r²SCAN run on Al5 Co4 Mn1 (No. 166) finished: total magnetic moment per atom = 0.11 μB/atom
r2SCAN+rVV10 run on InBS3 (R-3) finished: total magnetic moment per atom = 0.00 μB/atom
r2SCAN+D4 run on Bi7 Cu8 P16 Se48 Te1 (No. 5) (remark: the magnetic order is undecided) finished: total magnetic moment per atom = 0.01 μB/atom
r²SCAN run on Ge8 Hf2 Nb1 Sc1 (No. 44) finished: total magnetic moment per atom = 0.00 μB/atom
r²SCAN run on Ba1 Hf4 N6 (No. 65) finished: total magnetic moment per atom = 0.00 μB/atom
r2SCAN+U run on Ca8 Ni15 O40 Si1 (No. 6) (remark: the magnetic order is undecided) finished: total magnetic moment per atom = 0.03 μB/atom
r²SCAN run on O8 P2 Pb1 Ti1 (No. 15) finished: total magnetic moment per atom = 0.00 μB/atom
r2SCAN+U run on Cd1 Fe16 Ge7 O32 (No. 8) (remark: the magnetic order is undecided) finished: total magnetic moment per atom = 0.61 μB/atom
r²SCAN run on Ba1 Cu1 F1 Te1 (No. 11) finished: total magnetic moment per atom = 0.00 μB/atom
r²SCAN run on Ce1 Cu1 Si1 (No. 194) (remark: the magnetic order is undecided) finished: total magnetic moment per atom = 0.35 μB/atom; vs lab value: saturation moment per atom 0.4 μB (powder, 4.2 K, magnetization to 35 T extrapolated to zero field)
r²SCAN run on WPd12 (Im-3) finished: total magnetic moment per atom = 0.00 μB/atom
r²SCAN run on Ba4SrH4(CN2)3 (R-3m) finished: total magnetic moment per atom = 0.00 μB/atom
r2SCAN+rVV10 run on LiInSn2Sb4 (I-42m) finished: total magnetic moment per atom = 0.00 μB/atom
r²SCAN run on O5 Sc4 (No. 87) finished: total magnetic moment per atom = 0.00 μB/atom
r²SCAN run on Ni2 Sn1 Zr2 (No. 136) finished: total magnetic moment per atom = 0.00 μB/atom
r²SCAN run on La4 O8 Pd3 (No. 139) finished: total magnetic moment per atom = 0.00 μB/atom
r²SCAN run on LiYMg6 (P-43m) (remark: the magnetic order is undecided) finished: total magnetic moment per atom = 0.08 μB/atom
r²SCAN run on Al7 As16 Cd1 Ga7 Pb1 (No. 5) finished: total magnetic moment per atom = 0.00 μB/atom
r2SCAN+rVV10 run on Ba2 In2 Mg1 Se6 (No. 12) finished: total magnetic moment per atom = 0.00 μB/atom
r²SCAN run on Re2OsCu (Cmcm) finished: total magnetic moment per atom = 0.00 μB/atom
r²SCAN run on ScAsTe (P4/nmm) finished: total magnetic moment per atom = 0.00 μB/atom
r²SCAN run on Hf4AsN4Te (P63/mmc) finished: total magnetic moment per atom = 0.00 μB/atom
r2SCAN+rVV10 run on Pb1 Sn1 Te3 (No. 62) finished: total magnetic moment per atom = 0.00 μB/atom
r²SCAN run on CsTi3W6Si18N36 (P-6m2) (remark: the magnetic order is undecided) finished: total magnetic moment per atom = 0.04 μB/atom
r2SCAN+rVV10 run on Ra1 S3 Zr1 (No. 62) finished: total magnetic moment per atom = 0.00 μB/atom
r²SCAN run on Al3 Ca10 O50 Si10 Ta3 Ti4 (No. 2) finished: total magnetic moment per atom = 0.00 μB/atom
r2SCAN+rVV10 run on Cs1 P3 Si13 (No. 59) finished: total magnetic moment per atom = 0.00 μB/atom
r²SCAN run on Bi2 Hg1 Nb5 Ta10 (No. 123) finished: total magnetic moment per atom = 0.00 μB/atom
r²SCAN run on N20 Nb12 Ta7 (No. 194) finished: total magnetic moment per atom = 0.00 μB/atom
r²SCAN run on Ni2 Sn1 V1 (No. 63) finished: total magnetic moment per atom = 0.00 μB/atom
r²SCAN run on As4 Be1 Si2 Zn1 (No. 112) finished: total magnetic moment per atom = 0.00 μB/atom
r2SCAN+rVV10 run on Cs3 Ge11 K1 Si12 (No. 223) finished: total magnetic moment per atom = 0.00 μB/atom